| compound | symmetry | system | functional | remark | result | expt. |
|---|---|---|---|---|---|---|
| NaMg3ZnPAs2 | Pmm2 | - | r2SCAN | - | theoretical smallest direct gap 1.449 eV | - |
| Mg2AsP7 | P1 | -1% biaxial strain parallel to (001) | PBEsol0+SOC | - | theoretical smallest direct gap 1.732 eV; ΔE vs. the undeformed cell 1.511 meV atom⁻¹; mean biaxial stress (tension positive) -1.253 GPa | - |
| Rb2TeO2F4 | I4/m | ε = -2.4% along [001], all other strain components zero | LDA | - | theoretical smallest direct gap 3.334 eV | - |
| Ni2In-type BaF2 | - | - | LDA | - | theoretical smallest direct gap 5.998 eV | BaF2 (Fm-3m): smallest direct gap 11.0 eV (far-UV reflectance) |
| SrTiO3 | R3c | - | GW (G0W0 from HSE06) | - | theoretical smallest direct gap 3.999 eV | SrTiO3 (perovskite, Pm-3m): smallest direct gap 3.75 eV (ellipsometry) |
| Ca2STe | R3m | - | HSE06 | - | theoretical smallest direct gap 3.152 eV | - |
| InSbO4 | Cmcm | - | HSE06 | - | theoretical smallest direct gap 2.749 eV | - |
| ZnTe | F-43m | +4.5% [001]/[110] shear strain | HSE06 | - | theoretical smallest direct gap 2.061 eV | unstrained ZnTe (F-43m): band gap 2.26 eV (298 K) |
| Al6PAs5 | P-4m2 | at 2 GPa | evGW0@r²SCAN | - | theoretical smallest direct gap 2.042 eV | - |
| Sr2La2O2Te3 | C2/m | - | HISS | - | theoretical smallest direct gap 2.360 eV; hole effective mass (harmonic mean over directions) 0.382 m_e | - |
| Cs2SiH6 | Fm-3m | - | HSE06 | - | theoretical smallest direct gap 3.774 eV | - |
| In3Al4P4As3 | R3m | - | PBEsol | - | theoretical smallest direct gap 0.696 eV | - |
| CuAlSnSe4 | I-4 | - | HSE06 | - | theoretical smallest direct gap 1.778 eV | - |
| Li2MgHgAs2 | P-4m2 | - | r2SCAN | - | theoretical smallest direct gap 0.511 eV | - |
| Mg2CdHgSe4 | Pm | - | HSE06 | - | theoretical smallest direct gap 1.740 eV | - |
| CdO | Fm-3m | +1.6% biaxial strain in the (001) plane | HISS | doubtful | theoretical smallest direct gap 3.267 eV | unstrained CdO (rock salt, Fm-3m): smallest direct gap 2.3 eV |
| InGa2P3 | I-4m2 | +1.5% biaxial strain parallel to (001) | HSEsol | - | theoretical smallest direct gap 1.840 eV | - |
| Zn2Al2Se3Te2 | P-3m1 | - | SCAN | - | theoretical smallest direct gap 1.032 eV | - |
| Mg2CuAlSe4 | I-42m | - | DSH | - | theoretical smallest direct gap 3.616 eV | - |
| Ge2BiGaSe5 | Cm | in the unit cell of Ge2BiSbSe5 | TASK | - | theoretical smallest direct gap 1.242 eV | - |
| Be3ZnSe4 | P-43m | - | TASK | - | theoretical smallest direct gap 4.051 eV | - |
| Al5N2P2As | Imm2 | - | r²SCANh | - | theoretical smallest direct gap 2.612 eV | - |
| K2Pb2Se3 | C2/m | - | r2SCAN | - | theoretical smallest direct gap 1.616 eV | - |
| TiNI | P4/nmm | - | r²SCAN+D3(BJ) | - | theoretical smallest direct gap 0.737 eV | - |
| SnPtS2Se2 | C2/m | [001] axis strained uniaxially by -0.8% | PBE0 | - | theoretical smallest direct gap 2.378 eV | - |
| Ca4N2ClI | R-3m | - | PBEsol | - | theoretical smallest direct gap 2.301 eV | - |
| Cd2SnGeP4 | I-4 | +3.6% biaxial strain parallel to (100) | HSE06 | - | theoretical smallest direct gap 1.037 eV; ΔE vs. the undeformed cell 18.18 meV atom⁻¹; mean biaxial stress (tension positive) 3.268 GPa | - |
| BaHSCl | P6_3mc | - | HSE06 | - | theoretical smallest direct gap 5.079 eV | - |
| BeZn3S4 | P-43m | - | r2SCAN | - | theoretical smallest direct gap 3.394 eV | - |
| KBSiS4 | I-4 | - | PBEsol | - | theoretical smallest direct gap 3.546 eV | - |
| InGa5N6 | P3m1 | - | SCAN+rVV10 | - | theoretical smallest direct gap 1.054 eV | - |
| ZnCd4S2Se3 | R3m | +1% biaxial strain parallel to (0001) | HSE06 | - | theoretical smallest direct gap 1.551 eV; ΔE vs. the undeformed cell 1.513 meV atom⁻¹; mean biaxial stress (tension positive) 0.911 GPa | - |